DFT results

PBEsol predicts that ordered Mg0.2Zn0.8O in No. 82 ((001) plane strained biaxially by -2%) has a hole effective mass (harmonic mean over directions) of 0.563 m_0, an E(ε) − E(0) of 3.222 meV/atom and an average in-plane normal stress (+ tensile, − compressive) of -2.139 GPa.
PBEsol predicts that NaLaAg2Zn2 in No. 8 (ε_[010] = +0.8%, uniaxial) has a longest La–X distance (X = first-shell neighbor) of 3.778 angstrom and an average transverse strain of -0.258 %.
RPBE predicts that AgCoCuBi in No. 156 has a theoretical E_gap of 0.00 eV.
PBE predicts that ordered Hf0.6Zr0.4N in No. 12 (ε_[100] = -1%, uniaxial) has an average DOS within approximately ±0.2 eV of the Fermi level of 0.330 states/eV per atom, an E(ε) − E(0) of 1.158 meV/atom and a uniaxial stress (tension positive) of -3.057 GPa.
PET-OMat-S (machine-learned potential) gives NiAs-type MoN in P63/mmc (at 5 GPa) (remark: without LO-TO splitting) a maximum zone-center phonon frequency (no LO-TO splitting) of 571 cm-1.
PBE predicts that B2 RuAl in Pm-3m (-4.5% uniaxial strain along [001]) has an average DOS within approximately ±0.2 eV of the Fermi level of 0.758 states/eV per atom, a mean magnitude of the group velocity on the Fermi surface of 5.678 10⁵ m/s, an E(ε) − E(0) of 21.38 meV/atom and a uniaxial stress (tension positive) of -11.74 GPa.
SCAN predicts that BaSrMo2O6 in No. 123 ((001) plane strained biaxially by -1.2%) has an average DOS within approximately ±0.2 eV of the Fermi level of 0.341 states/eV per atom.
MACE-MPA-0 (machine-learned potential) gives epsilon-TiH2 (remark: doubtful: it relaxed to a cell whose proportions differ from the given one's by over 8%) a cell volume per atom of 7.1 Å^3/atom. As measured, it has a volume of 7.25 Å³/atom (diffraction).
MACE-MPA-0 (machine-learned potential) predicts that Ba3In2O3Te3 in No. 44 has a cell volume per atom of 30.3 Å^3/atom.
revPBE gives osbornite (TiN) ((001) plane strained biaxially by -4.5%) a cell volume per atom of 9.1 Å^3/atom. Measurements on unstrained TiN (Fm-3m) find a volume of 9.51 Å³/atom (diffraction).
PBE+D3(BJ) predicts that HfSe2 in No. 29 has a polycrystalline shear modulus in the Voigt-Reuss-Hill approximation of 37.53 GPa, an E_Hill of 97.70 GPa and a ΔE relative to P21/c of 38.68 meV/atom.
LDA predicts that Ga2AlPAs2 in No. 44 (ε_[001] = -1.2%, uniaxial) has a theoretical E_gap of 1.27 eV.
LDA predicts that ThCr2Si2-type BaCo2As2 in I4/mmm (no spin) (remark: doubtful: it includes the strain energy of another functional's geometry) has a total energy with respect to the ferromagnetically initialised solution of -10.13 meV per Co atom.
PBE gives CuGaPCl in No. 160 (+4.5% uniaxial deformation along [0001], cell otherwise fixed) (remark: without LO-TO splitting) a maximum zone-center phonon frequency (no LO-TO splitting) of 375 cm-1.
LDA gives Na2PtO2 in Immm (+2.4% biaxial strain in the (001) plane) a wavenumber of the lowest-lying optical phonon at the Brillouin zone centre (negative if imaginary) of 140.3 cm-1.
rev-vdW-DF2 predicts that ScNi6AsP3 in No. 187 (ε_[0001] = -1.2%, uniaxial) has a theoretical E_gap of 0.00 eV.
SevenNet-0+D3(BJ) (machine-learned potential) gives Al5InAs3P3 in No. 1 (ε_[100] = +2.4%, uniaxial) an E(ε) − E(0) of 3.694 meV/atom and a uniaxial stress (tension positive) of 2.245 GPa.
PBEsol predicts that O3-NaCrO2 has a cell volume per atom of 10.2 Å^3/atom.
PET-OMAD-S (machine-learned potential) gives Ga3AlO6 in Cm a cell volume per atom of 10.3 Å^3/atom.
PET-OMat-S (machine-learned potential) gives ordered Sn0.625Si0.375 in No. 215 (remark: without LO-TO splitting) a maximum zone-center phonon frequency (no LO-TO splitting) of 317 cm-1.
SevenNet-0+D3(BJ) (machine-learned potential) predicts that Lu2GaAlO6 in No. 146 (remark: without LO-TO splitting) has a maximum zone-center phonon frequency (no LO-TO splitting) of 659 cm-1.
r2SCAN+rVV10 predicts that BN in No. 187 has a cell volume per atom of 8.8 Å^3/atom. When BN (F-43m) is measured, the volume is 5.91 Å³/atom (diffraction).
GFN1-xTB (tight binding) gives Nb2Mo2S7Se in P3m1 a cell volume per atom of 17.2 Å^3/atom.
MACE-MPA-0 (machine-learned potential) predicts that BaSrZr2O6 in No. 123 (+5.4% shear, axes [100] and [001]) has an E(ε) − E(0) of 10.01 meV/atom and a shearing stress (τ) of 3.943 GPa.
HSE06@PBE predicts that CaMgAsI in Pmm2 (+1% biaxial strain in the (001) plane) has a theoretical E_gap of 1.80 eV.
PBEsol gives HfSi3C2Ge2 in No. 38 (external pressure of 10 GPa) an average DOS within approximately ±0.2 eV of the Fermi level of 0.189 states/eV per atom.
revPBE gives Sc2V in P-6m2 (remark: doubtful: it includes the strain energy of another functional's geometry) a formation energy from the elements of 0.26 eV atom⁻¹.
r2SCAN+D3(BJ) gives TaMo3S5Te3 in No. 6 (ε_[100] = +0.8%, uniaxial) a unit cell dimension a of 5.828 angstrom, a cell parameter along the b axis of 3.236 angstrom, a c-axis lattice parameter of 13.34 angstrom, a mass density of 6.678 g/cm³, an average distance from each atom to its closest neighbor of 2.497 angstrom and a smallest first-neighbour distance of sulfur of 2.386 angstrom.
rSCAN predicts that rutile TiO2 in No. 136 (ε_[001] = +1%, uniaxial) has an E(ε) − E(0) of 1.211 meV/atom and a uniaxial stress (tension positive) of 3.936 GPa.
PBEsol gives SnAl2GeO6 in No. 146 a hole effective mass (harmonic mean over directions) of 1.553 m_0.
PBEsol gives ZnSbBiS in P4/nmm (at 3 GPa) an average DOS within approximately ±0.2 eV of the Fermi level of 0.186 states/eV per atom.
PET-MAD-S 1.6 (machine-learned potential) predicts that PdTe2 in No. 205 (remark: doubtful: it includes the strain energy of another functional's geometry) has a formation energy from the elements of -0.28 eV atom⁻¹. In the lab, PdTe2 (P-3m1) shows a formation enthalpy of -75.75 kJ/mol (298.15 K, solution calorimetry).